DFT results

1. Mg2TiSn(SO4)6 (space group R3), start: r²SCAN: G0W0 from r²SCAN smallest direct quasiparticle gap from G0W0 on top of r2SCAN 5.85 eV, difference between the direct and fundamental band gaps (G0W0 from r2SCAN) 0.08 eV
2. ordered Hg0.2Cd0.8S (space group R3m), start: r²SCAN: G0W0 from r²SCAN smallest direct quasiparticle gap from G0W0 on top of r2SCAN 1.63 eV, difference between the direct and fundamental band gaps (G0W0 from r2SCAN) 0.00 eV
3. BaPtTeO6 (space group P312), start: r²SCAN: G0W0 from r²SCAN smallest direct quasiparticle gap from G0W0 on top of r2SCAN 4.46 eV, difference between the direct and fundamental band gaps (G0W0 from r2SCAN) 0.01 eV
4. Rb2PtC2 (space group P-3m1), start: r²SCAN: G0W0 from r²SCAN smallest direct quasiparticle gap from G0W0 on top of r2SCAN 2.14 eV, difference between the direct and fundamental band gaps (G0W0 from r2SCAN) 0.00 eV
5. Sr2ZnGe2O7 (space group P-421m), start: r²SCAN: G0W0 from r²SCAN smallest direct quasiparticle gap from G0W0 on top of r2SCAN 6.04 eV, difference between the direct and fundamental band gaps (G0W0 from r2SCAN) 0.00 eV; vs experimental value: band gap = 4.31 eV (powder, 295 K, diffuse reflectance)
6. SrGe(BO3)2 (space group R-3), start: r²SCAN: G0W0 from r²SCAN smallest direct quasiparticle gap from G0W0 on top of r2SCAN 8.09 eV, difference between the direct and fundamental band gaps (G0W0 from r2SCAN) 0.32 eV
7. brownmillerite Sr2In2O5 (space group Ima2), start: r²SCAN: G0W0 from r²SCAN smallest direct quasiparticle gap from G0W0 on top of r2SCAN 2.91 eV, difference between the direct and fundamental band gaps (G0W0 from r2SCAN) 0.00 eV
8. K2HgSnTe4 (space group I-42m), start: r²SCAN: G0W0 from r²SCAN smallest direct quasiparticle gap from G0W0 on top of r2SCAN 1.63 eV, difference between the direct and fundamental band gaps (G0W0 from r2SCAN) 0.22 eV
9. CdBe4Te5 (space group I-4), start: r²SCAN: G0W0 from r²SCAN smallest direct quasiparticle gap from G0W0 on top of r2SCAN 3.77 eV, difference between the direct and fundamental band gaps (G0W0 from r2SCAN) 0.41 eV
10. CsHf2Cl9 (space group P2/c): G0W0 from r²SCAN smallest direct quasiparticle gap from G0W0 on top of r2SCAN 6.83 eV, difference between the direct and fundamental band gaps (G0W0 from r2SCAN) 0.06 eV
11. Sc4Al2O9 (space group P21/c), start: r²SCAN: G0W0 from r²SCAN smallest direct quasiparticle gap from G0W0 on top of r2SCAN 7.28 eV, difference between the direct and fundamental band gaps (G0W0 from r2SCAN) 0.04 eV
12. Ca2Ga2O5 (space group Ima2), start: r²SCAN: G0W0 from r²SCAN smallest direct quasiparticle gap from G0W0 on top of r2SCAN 4.79 eV, difference between the direct and fundamental band gaps (G0W0 from r2SCAN) 0.00 eV
13. BaGeTeO6 (space group P312), start: r²SCAN: G0W0 from r²SCAN smallest direct quasiparticle gap from G0W0 on top of r2SCAN 6.27 eV, difference between the direct and fundamental band gaps (G0W0 from r2SCAN) 0.16 eV
14. Ba2Y2O5 (space group C2/m), start: r²SCAN: G0W0 from r²SCAN smallest direct quasiparticle gap from G0W0 on top of r2SCAN 5.01 eV, difference between the direct and fundamental band gaps (G0W0 from r2SCAN) 0.17 eV
15. Sc2(CN2)3 (space group R-3c), start: r²SCAN: G0W0 from r²SCAN smallest direct quasiparticle gap from G0W0 on top of r2SCAN 5.65 eV, difference between the direct and fundamental band gaps (G0W0 from r2SCAN) 0.08 eV
16. Ca3C3Br2 (space group Cmcm), start: r²SCAN: G0W0 from r²SCAN smallest direct quasiparticle gap from G0W0 on top of r2SCAN 2.71 eV, difference between the direct and fundamental band gaps (G0W0 from r2SCAN) 0.07 eV
17. ordered Ge0.25Si0.75O2 (space group P3221), start: r²SCAN: G0W0 from r²SCAN smallest direct quasiparticle gap from G0W0 on top of r2SCAN 8.89 eV, difference between the direct and fundamental band gaps (G0W0 from r2SCAN) 0.04 eV
18. Rb3SmF6 (space group P21/c): G0W0 from r²SCAN (remark: 4f levels left out) smallest direct quasiparticle gap from G0W0 on top of r2SCAN 10.58 eV, difference between the direct and fundamental band gaps (G0W0 from r2SCAN) 0.04 eV
19. Ca2PO3N (space group Pnma), start: r²SCAN: G0W0 from r²SCAN smallest direct quasiparticle gap from G0W0 on top of r2SCAN 6.51 eV, difference between the direct and fundamental band gaps (G0W0 from r2SCAN) 0.00 eV
20. Cd3BeS4 (space group I-42m), start: r²SCAN: G0W0 from r²SCAN smallest direct quasiparticle gap from G0W0 on top of r2SCAN 3.17 eV, difference between the direct and fundamental band gaps (G0W0 from r2SCAN) 0.00 eV
21. SrMg2Sb2 (space group P-3m1), start: r²SCAN: G0W0 from r²SCAN smallest direct quasiparticle gap from G0W0 on top of r2SCAN 2.64 eV, difference between the direct and fundamental band gaps (G0W0 from r2SCAN) 0.70 eV
22. ordered In0.5Al0.5P (space group P-4m2), start: r²SCAN: G0W0 from r²SCAN smallest direct quasiparticle gap from G0W0 on top of r2SCAN 2.63 eV, difference between the direct and fundamental band gaps (G0W0 from r2SCAN) 0.17 eV; vs experimental value: In0.5Al0.5P (alloy, F-43m): smallest direct gap = 2.69 eV (film, 5 K)
23. Sn3O4 (space group P21/c), start: r²SCAN: G0W0 from r²SCAN smallest direct quasiparticle gap from G0W0 on top of r2SCAN 3.48 eV, difference between the direct and fundamental band gaps (G0W0 from r2SCAN) 0.06 eV
24. Mg2AsN3 (space group Cmc21), start: r²SCAN: G0W0 from r²SCAN smallest direct quasiparticle gap from G0W0 on top of r2SCAN 4.80 eV, difference between the direct and fundamental band gaps (G0W0 from r2SCAN) 0.09 eV